First-principles data

At the r²SCAN+U+rVV10 level, Br2 Mo2 O1 in C2/m, No. 12 shows a density of 5.28 g/cm3 and an energy above the convex hull of competing phases of 347 meV/atom.
At the r2SCAN meta-GGA level, Na2 Pb1 Tc1 in P-6m2, No. 187 shows an enthalpy of formation of -0.1 eV/atom.
According to r²SCAN+U, Br2 Co1 F1 Li1 in C2/m, No. 12 has a mean atomic volume of 19 A^3/atom.
At the r²SCAN+U level, SrCa3Mn4O12 in Pmc21 shows a calculated energy band gap of 1.4 eV.
At the r²SCAN+U+rVV10 level, Na1 Ni3 O6 in I4_1/amd, No. 141 shows a net magnetic moment μ of 0.0 Bohr magnetons per atom.
At the r²SCAN+rVV10 level, Au1 Cr1 Sn1 Te5 in Cm, No. 8 shows an enthalpy of formation of -0.2 eV/atom.
According to r2SCAN meta-GGA, the Na2 O7 Se2 (001) surface in P-1, No. 2 has an ionization energy of 7.8 eV.
According to r2SCAN meta-GGA, S1 Ti3 in Cmcm, No. 63 has a mean atomic volume of 15 A^3/atom.
Measurements on AlPO4 (P3121) find a volume of 12.89 Å³/atom (diffraction). At the r2SCAN meta-GGA level, AlPO4 in P6222 shows a mean atomic volume of 14 A^3/atom.
According to r²SCAN+rVV10, La1 O6 Sb1 Sn1 in Pna2_1, No. 33 has a density of 6.68 g/cm3 and a crystal binding energy relative to isolated atoms of 5.48 eV/atom.
According to r2SCAN meta-GGA, B1 C2 V3 in Cmcm, No. 63 (ISPIN = 1) has an enthalpy of formation of -0.7 eV/atom.
According to r2SCAN meta-GGA, Ag1 Bi2 Rb1 Sn1 in Pmc2_1, No. 26 has a calculated energy band gap of 0.0 eV.
At the PBEsol+DMFT at 600 K with U = 5 eV, J = 0.7 eV and a fixed double counting, paramagnetic level, Al1 C1 Fe2 Y1 in Cmcm, No. 63 (u: 5.0, j: 0.7, double counting: fixed, bands: pbesol, kelvin: 600) shows a paramagnetic DMFT band gap of 0.0 eV, a m*/m_DFT from DMFT of 2.10, a DMFT electronic specific heat coefficient per formula unit of 53.2 mJ/(mol K²), a largest long-lived local moment along one axis in paramagnetic DMFT of 0.80 μ_B and a maximum DMFT instantaneous local moment √⟨m_z²⟩ of 1.82 μ_B.
Experiment gives Ba1 Se1 (Fm-3m) a volume of 35.94 Å³/atom (diffraction). According to r²SCAN+rVV10, Ba1 Se1 in Cmcm, No. 63 has a mean atomic volume of 33 A^3/atom.
At the r2SCAN meta-GGA level, Er2 Ga3 N5 in Pca2_1, No. 29 (ISPIN = 1) (remark: 4f levels left out) shows a calculated energy band gap of 1.1 eV.
According to r²SCAN+U, B10 Be1 Mn8 O24 Si1 Te2 in P-4, No. 81 has an enthalpy of formation of -2.4 eV/atom.